DFT results

## GaAlO3 (gallium aluminum oxide) [R-3], (10-11)-oriented surface, d_slab = 8.1 Å
HSE06@PBE results
valence band maximum below the vacuum level: 8.62 eV

## Mn3Ge (manganese germanide) [Pm-3m], (111)-oriented surface, d_slab = 6.2 Å
GGA-PBEsol results
specific surface energy: 2.10 J m⁻²

## rutile-type magnesium hydride
HSE06@PBE results
calculated Eg (direct): 5.750 eV

## W2MoN3 [P-6m2]
SevenNet-l3i5 (machine-learned potential) results
compression modulus: 377 GPa

## hafnium titanate (HfTiO4) [P21212], neutral O vacancy (V_{O}) (next to 2 Hf and 1 Ti), simulation box of 24 atoms
r²SCAN results
average displacement of first-nearest-neighbor atoms away from the defect site: 0.035 angstrom
greatest distance moved by any host atom: 0.116 angstrom

## TaSiC2 [P3m1], Al substituting for Si (site 1 of 2), 1 in 8
r²SCAN+D3(BJ)-ATM results
near-Fermi-level density of states (DOS, window half-width ≈ 0.4 eV): 0.179 states/eV per atom

## Mo2SSe3 [P3m1], S-site I (I_{S}), site fraction 1/4
vdW-DF-cx results
remark: doubtful: it includes the strain energy of another functional's geometry
substitution energy E_sub: 1.80 eV

## HfSnS4 [Imma], (110) surface, 5.2 Å film
GGA-PBE results
specific surface energy: 0.33 J m⁻²

## MgCd2C3N6 [C2/m], (010) surface, 10.3 Å film
LDA results
calculated band gap: 2.20 eV

## HfS3 [P21/m], sheet, 1 layer
PBE0@PBE results
calculated Eg (direct): 2.748 eV
experiment: HfS3 (monoclinic ZrSe3-type, P21/m): smallest direct gap = 2.3 eV (nanostructure, UV-vis-NIR absorption)

## CoAl, (110) film, about 10 Å thick, with Pt for the outermost Al
GGA-PBE results
work function φ: 5.27 eV

## beta-silicon nitride [P63/m], (0001)-oriented surface, d_slab = 4.4 Å
GGA-PBE results
calculated Eg (direct): 1.454 eV
experiment: bulk Si3N4 (cubic spinel, Fd-3m): band gap = 4.8 eV (powder, soft X-ray absorption and emission spectroscopy)

## thortveitite-type cadmium pyrovanadate, (110)-oriented surface, d_slab = 16.6 Å
vdW-DF results
remark: doubtful: it includes the strain energy of another functional's geometry
specific surface energy: 0.48 J m⁻²

## Mo3S4Se2 [Cm], sheet, 1 layer
PBE+D3(BJ) results
energy of cleavage: 0.55 J m⁻²

## rocksalt zinc oxide [Fm-3m], (001)-oriented surface, d_slab = 8.5 Å
MS2 results
valence band maximum below the vacuum level: 5.17 eV
experiment: ZnO (P63mc): ionisation energy = 7.82 eV (photothreshold)

## Li2ZrTeO6 [R3], neutral Zr vacancy (V_{Zr}), 40-atom host supercell, chemical potentials taken from the elemental phases
SCAN results
remark: doubtful: it includes the strain energy of another functional's geometry
ΔEf: 16.94 eV

## orthorhombic ruthenium diboride, (100)-oriented surface, d_slab = 14.2 Å
r²SCAN results
specific surface energy: 2.70 J m⁻²

## In2PAs [R3m], (11-20)-oriented surface, d_slab = 10.6 Å
PBE+D3(BJ) results
valence band maximum below the vacuum level: 4.94 eV

## bcc tungsten, (111)-oriented surface, d_slab = 3.6 Å
r²SCAN+rVV10 results
near-Fermi-level density of states (DOS, window half-width ≈ 0.2 eV): 1.489 states/eV per atom

## Ga2AlAs3 (gallium aluminum arsenide) [P3m1], (11-20)-oriented surface, d_slab = 4.1 Å
LDA results
valence band maximum below the vacuum level: 5.47 eV

## GaSc3O6 (gallium scandium oxide) [R-3], Sc-site Cd (Cd_{Sc}) (site 1 of 2), site fraction 1/12
r²SCAN+rVV10 results
calculated maximum bandgap in the neighbourhood of the Fermi energy: 4.443 eV
calculated electronic gap between occupied and empty levels: 0.000 eV

## face-centered cubic palladium, (001)-oriented surface, d_slab = 17.6 Å
r²SCAN results
average nearest-neighbor distance ⟨dNN⟩: 2.754 angstrom
geometric slab thickness excluding atomic radii: 15.56 angstrom
min. internuclear distance: 2.746 angstrom

## PbSnBr6 (lead tin bromide) [R3], freestanding sheet, number of layers: 2
PBE+D3(BJ) results
energy of cleavage: 0.19 J m⁻²

## intermetallic TiNiAl2 [I4/mmm]
LDA results
near-Fermi-level density of states (DOS, window half-width ≈ 0.2 eV): 1.089 states/eV per atom
mean magnitude of the group velocity on the Fermi surface: 1.982 10⁵ m/s
largest atomic spin magnetic moment: 0.000 Bohr magnetons

## CdPdO2 (cadmium palladium oxide) [Pmna], (110)-oriented surface, d_slab = 7.0 Å
GGA-PBEsol results
specific surface energy: 1.18 J m⁻²

## TiPdSi2 [P21/m]
PET-OMAD-S (machine-learned potential) results
remark: doubtful: it relaxed to a cell whose proportions differ from the given one's by over 8%
lowest zone-center optical phonon frequency (negative if imaginary): 74.65 cm-1

## HfZrGe2O8 [I-4m2]
GGA-PBE results
directional harmonic mean hole mass ⟨1/mh*⟩⁻¹: 2.419 m_0
highest Γ-point phonon frequency of the simulation cell: 863.5 cm-1

## Sc3InN4 (scandium indium nitride) [Cmmm], In-site Mg (Mg_{In}), site fraction 1/4
GGA-PBEsol results
lattice parameter along the a axis: 6.341 angstrom
b-axis lattice constant: 9.042 angstrom
c-axis length: 3.189 angstrom
average bond length at the dopant site (6 nearest neighbors): 2.270 angstrom
volume change per atom: -1.050 %

## Al2BAs3 [P3m1], B-site Ge (Ge_{B}) (site 2 of 2), site fraction 1/6
r²SCANh results
largest atomic spin magnetic moment: 0.120 Bohr magnetons

## rutile chromium dioxide [P42/mnm]
GGA-PBEsol results
cell volume per atom: 9.3 Å3/atom
experiment: volume = 9.50 Å³/atom (diffraction)

## InGaSe2 (indium gallium selenide) [Cm]
SevenNet-0+D3(BJ) (machine-learned potential) results
ΔEf: -0.53 eV atom⁻¹

## Hf2Ti3CN4 [R3m], neutral N on the C site (N_{C}), simulation box of 40 atoms
TPSS results
near-Fermi-level density of states (DOS, window half-width ≈ 0.4 eV): 0.336 states/eV per atom